When AlBN2 (R3m, #160) is calculated with GW (G0W0 from PBEsol), the calculated minimum direct band gap is 5.343 eV.
When zinc-blende GaAs (F-43m) (-1.2% uniaxial strain along [110]) is calculated with GFN1-xTB (tight binding), the softest optical mode frequency at q = 0 (negative if unstable) is 212.9 1/cm.
We ran r2SCAN on rorisite (CaFCl) (P4/nmm, #129) (-1.5% (001) biaxial strain) and found that its atomic volume is 17.0 Å^3/atom. Experimentally, unstrained CaFCl (P4/nmm) has a volume of 17.23 Å³/atom (diffraction).
We ran PBE+SOC on rock salt ScSe and found that its atomic volume is 20.8 Å^3/atom. As measured, ScSe (Fm-3m) has a volume of 20.09 Å³/atom (diffraction).
We ran PBEsol on hexagonal-diamond Ge (at 6 GPa) (remark: doubtful) and found that its softest optical mode frequency at q = 0 (negative if unstable) is 44.83 1/cm.
When α-Ga2O3 (R-3c, #167) is calculated with PBEsol, the Hill-averaged shear modulus G_H is 94.90 GPa, the Young's modulus E in the Hill approximation is 248.7 GPa, the stiffness matrix element C11 is 383.0 GPa, the stiffness matrix element C12 is 175.7 GPa and the stiffness matrix element C13 is 130.1 GPa. Measurements on Ga2O3 (R-3c) find a Young's modulus of 283.4 GPa (film, (0001) face, nanoindentation). Measurements on Ga2O3 (β, C2/m) find a shear modulus of 88 GPa (single crystal).
When wurtzite ZnO (P63mc) (+3.6% biaxial strain in the (0001) plane) is calculated with PBEsol, the lattice strain Δd/d_0 of the (0001) planes is -4.055 %.
When In2Na (Fd-3m, #227) is calculated with r2SCAN, the electronic DOS in a window of about ±0.2 eV centered on the Fermi energy is 0.461 states/eV per atom, the direction-averaged Drude plasma frequency is 6.265 eV and the ⟨ρλ⟩ (orientational average) is 12.70 10⁻¹⁶ Ω m².
When TaSi3C4 (P3m1, #156) is calculated with LDA, the electronic DOS in a window of about ±0.2 eV centered on the Fermi energy is 0.297 states/eV per atom.
We ran TASK on AgNCO (R3m) (on the lattice of NaNCO) and found that its orientationally averaged effective hole mass (harmonic average) is 1.134 m_e.
When rock-salt SrSe (Fm-3m) is calculated with SCAN, the ΔH_f is -2.34 eV atom⁻¹. As measured, SrSe (Fm-3m) has a formation enthalpy of -385.8 kJ/mol (298 K).
When CdSrSi (P-6m2, #187) is calculated with r2SCAN (remark: without LO-TO splitting), the highest optical phonon frequency at Γ is 272 1/cm.
When Sn2CaSb2 (P-3m1, #164) (in the CaZn2Sb2 lattice) is calculated with HSEsol, the calculated bandgap is 0.00 eV.
When Ru is calculated with PBEsol, the θ_D from the mean sound velocity is 578.0 K. In the lab, it shows a Debye temperature of 600 K (hexagonal).
We ran PBE on ordered ZnSe0.25S0.75 (P-43m, #215) and found that its atomic volume is 20.9 Å^3/atom.
When CdTi (P4/nmm, #129) is calculated with PBE, the electronic DOS in a window of about ±0.2 eV centered on the Fermi energy is 0.622 states/eV per atom.